Simulation summary

formula  space group  system  theory  remark  result  experiment
monoclinic TiTaAl₆  C2/m, monoclinic  -  r²SCAN  -  formation energy -0.4 eV/atom  -
cubic Au₃Mg  Pm3̄m, cubic  -  WC  -  volume 17 Å³/atom  Au3Mg (Cmcm): volume 16.92 Å³/atom (diffraction)
tetragonal Au₄VO₄  I4̄2m, tetragonal  uniaxially strained by +1% along [001]  GGA-PBE  -  density of states within about 0.2 eV of the Fermi level 0.339 states/eV per atom  -
trigonal ordered WSe₀.₇₅Te₁.₂₅  P3m1, trigonal  -  rev-vdW-DF2  -  hole mass (harmonic mean over directions) 1.553 m_e  -
hexagonal CsBa₂AsCl₂  P6̄m2, hexagonal  uniaxially strained by +2.25% along [112̄0]  GGA-PBEsol  doubtful  mean electronic relative permittivity 4.770  -
monoclinic SnPb₃CGe₃  Cm, monoclinic  -  SevenNet-0 (machine-learned potential)  -  bulk modulus 45 GPa  -
GaN  -  -  DFT-LDA  -  volume 11 Å³/atom  volume 11.52 Å³/atom (diffraction)
trigonal Sc₂YN₃  P3̄m1, trigonal  -  MACE-MPA-0 (machine-learned potential)  -  formation energy -1.8 eV/atom  -
Mn2TiSnO6  R3  -  rigid-ion Morse (force field)  -  elastic constant C44 95.03 GPa; Poisson's ratio (Hill average) 0.273; longitudinal speed of sound in a polycrystal 7.347 km/s; transverse speed of sound in a polycrystal 4.105 km/s; elastic Debye temperature 606.6 K  -
tetragonal perovskite BaTiO₃  -  -  GGA-PBEsol  -  energy relative to the Pm-3m structure -3.64 meV/atom  -
spinel Y2CdS4  Fd-3m  +3% biaxial strain in the (001) plane  r²SCAN  -  electron effective mass 0.26 m_e  -
rock-salt TaC  -  -  GGA-PBE  -  lattice constant a 4.479 Å; density 14.27 g/cm³; mean distance to the nearest neighbour 2.239 Å; shortest distance from C to its first shell of neighbours 2.239 Å; longest distance from C to its first shell of neighbours 2.239 Å  a = 4.455 Å (rock-salt (B1), most probable value of several determinations), density 14.3 g/cm³ (face-centred cubic)
monoclinic In₅AlPSb₅  Cm, monoclinic  uniaxially strained by +1% along [100]  MACE-MPA-0 (machine-learned potential)  -  energy relative to the unstrained cell 0.344 meV/atom; uniaxial stress, positive in tension 0.339 GPa  -
hexagonal NiTe  -  (0001)-plane biaxial strain: -0.5%  r²SCAN  -  density of states within about 0.2 eV of the Fermi level 0.600 states/eV per atom; mean Fermi velocity 4.880 10⁵ m/s; energy relative to the unstrained cell 0.551 meV/atom; mean in-plane stress, positive in tension -0.967 GPa  -
MoRu2Ir2Al4  P3m1  -  SCAN  -  volume 16 Å³/atom  -
trigonal CoNiPI  P3m1, trigonal  -  revPBE  doubtful: it relaxed to a cell whose proportions differ from the given one's by over 8%  formation energy 0.2 eV/atom  -
trigonal Nb₅Mn₅Si₆  P31m, trigonal  at 6 GPa  r²SCAN  doubtful  volume 14 Å³/atom  -
trigonal ZrTe₂  P3̄m1, trigonal  (0001)-plane biaxial strain: +1%  PBE+D3(BJ)  -  lowest optical phonon at the zone centre (negative if imaginary) 101.5 cm⁻¹  -
Be2C  Fm-3m  -2.25% uniaxial strain along [111], other dimensions held  GGA-PBEsol  -  hole mass (harmonic mean over directions) 0.295 m_e; energy relative to the unstrained cell 5.517 meV/atom; uniaxial stress, positive in tension -12.02 GPa  -
tetragonal Ba₃ZrTi₂O₉  P4mm, tetragonal  uniaxially strained by -1% along [001]  GGA-PBEsol  -  energy relative to the unstrained cell 0.615 meV/atom  -
ordered W₀.₅Mo₀.₅Se₂  -  two-dimensional structure, +0.75% in-plane uniaxial strain perpendicular to the shortest lattice vector  SCAN  -  ionization potential 5.4 eV  -
ReNbS₂Te₂  -  two-dimensional structure, biaxial strain ε∥ = +3.6%  r²SCAN  doubtful  ionization potential 4.4 eV  -
ZrSn₂S₆  -  two-dimensional structure, in the ZrSn₂Se₆ lattice  GGA-PBE  -  ionization potential 6.8 eV  -
monoclinic Hf₂ZrS₆  C2/m, monoclinic  (001)-plane biaxial strain: -4.5%  PBE+D3(BJ)  -  energy relative to the unstrained cell 31.50 meV/atom; mean in-plane stress, positive in tension -5.559 GPa  -